DFT results

r2SCAN gives NaLa$_{2}$FeO$_{6}$ (R-3) a ΔE$_{f}$ of -2.71 eV atom⁻¹.

PBE+U predicts that Li2SnV3O8 (Cc) has a ΔE$_{f}$ of -2.44 eV atom⁻¹.

rev-vdW-DF2 gives HfSi$_{3}$C$_{3}$Sn (P3m1) a ΔE$_{f}$ of 0.17 eV atom⁻¹.

PBE predicts that Zr3HfO8 (I-42m) (remark: doubtful: it includes the strain energy of another functional's geometry) has a ΔE$_{f}$ of -3.43 eV atom⁻¹.

LDA predicts that Ge$_{2}$Ti$_{2}$Te$_{5}$ (P-3m1) (remark: doubtful: it includes the strain energy of another functional's geometry) has a ΔE$_{f}$ of -0.36 eV atom⁻¹.

PBEsol gives NaMgBO$_{3}$ (C2/c) a ΔE$_{f}$ of -2.46 eV atom⁻¹.

WC predicts that Co$_{4}$SiGe$_{3}$ (Pm) (remark: doubtful: it includes the strain energy of another functional's geometry) has a ΔE$_{f}$ of -0.34 eV atom⁻¹.

MACE-MPA-0 (machine-learned potential) predicts that a sheet of InNbN$_{2}$Br$_{2}$ has a ΔE$_{f}$ of -0.64 eV atom⁻¹.

LAK predicts that Ta$_{2}$MoTiSi$_{4}$ (Pmm2) (remark: doubtful: it includes the strain energy of another functional's geometry) has a ΔE$_{f}$ of -0.22 eV atom⁻¹.

revTPSS gives Fe$_{2}$Pb (P6$_{3}$/mmc) (remark: doubtful: it includes the strain energy of another functional's geometry) a ΔE$_{f}$ of 0.56 eV atom⁻¹.

SevenNet-l3i5 (machine-learned potential) gives TiPtS$_{4}$ (P2/m) (remark: doubtful: it includes the strain energy of another functional's geometry) a ΔE$_{f}$ of -0.78 eV atom⁻¹.

PBE+U predicts that Cs$_{3}$Mn$_{2}$NiO$_{6}$ (P1) has a ΔE$_{f}$ of -1.68 eV atom⁻¹.

PBE+U gives FeCo$_{3}$Si$_{2}$O$_{8}$ (Imma) a ΔE$_{f}$ of -2.13 eV atom⁻¹.

PBE predicts that Ga3PAsSb (P3m1) has a ΔE$_{f}$ of -0.25 eV atom⁻¹.

Experiment gives AlSb (F-43m) a formation enthalpy of -50.2 kJ/mol (zincblende, 300 K). PBEsol predicts that zinc blende aluminium antimonide has a ΔE$_{f}$ of -0.12 eV atom⁻¹.

PBE predicts that HfTi$_{3}$O$_{8}$ (C2/m) (remark: doubtful: it includes the strain energy of another functional's geometry) has a ΔE$_{f}$ of -3.15 eV atom⁻¹.

TPSS gives CoGe (Pnma) (remark: doubtful: it includes the strain energy of another functional's geometry) a ΔE$_{f}$ of -0.23 eV atom⁻¹.

AM05 gives spinel MgLu$_{2}$Se$_{4}$ a ΔE$_{f}$ of -1.65 eV atom⁻¹.

rev-vdW-DF2 gives CuGe$_{2}$Zn$_{3}$O$_{6}$ (P4mm) a ΔE$_{f}$ of -1.06 eV atom⁻¹.

revPBE gives TiNbO$_{4}$ (Imm2) (remark: doubtful: it includes the strain energy of another functional's geometry) a ΔE$_{f}$ of -2.66 eV atom⁻¹.

PET-MAD-S 1.6 (machine-learned potential) predicts that B$_{2}$CS (R3m) has a ΔE$_{f}$ of -0.20 eV atom⁻¹.

rev-vdW-DF2 predicts that ZrSnTe$_{4}$ (P2/m) has a ΔE$_{f}$ of -0.46 eV atom⁻¹.

PBE gives La$_{2}$LuAlO$_{6}$ (P4/mmm) a ΔE$_{f}$ of -3.09 eV atom⁻¹.

optB88-vdW predicts that Co4NiSi10 (C2/m) (remark: doubtful: it includes the strain energy of another functional's geometry) has a ΔE$_{f}$ of -0.34 eV atom⁻¹.

PBE predicts that IrNiGeSi (Pmn2$_{1}$) has a ΔE$_{f}$ of -0.49 eV atom⁻¹.

When ZrNi5 (F-43m) is measured, the formation enthalpy is -210 kJ/mol. PBEsol predicts that ZrNi$_{5}$ (F-43m) has a ΔE$_{f}$ of -0.34 eV atom⁻¹.

BLYP predicts that Pd$_{3}$Nb$_{2}$Se$_{8}$ (Pbam) (remark: doubtful: it includes the strain energy of another functional's geometry) has a ΔE$_{f}$ of -0.57 eV atom⁻¹.

PBEsol gives Ga$_{8}$P$_{3}$NAs$_{4}$ (R3m) a ΔE$_{f}$ of -0.26 eV atom⁻¹.

r2SCAN gives CaSrPt2O6 (P-6m2) a ΔE$_{f}$ of -1.58 eV atom⁻¹.

SCAN gives CoPt2Si6 (I4/mmm) (remark: doubtful: it includes the strain energy of another functional's geometry) a ΔE$_{f}$ of -0.54 eV atom⁻¹.

PBEsol predicts that TiNbCAl (R3m) has a ΔE$_{f}$ of -0.64 eV atom⁻¹.

PBEsol gives PbSrTiSnO6 (P4/mmm) a ΔE$_{f}$ of -2.34 eV atom⁻¹.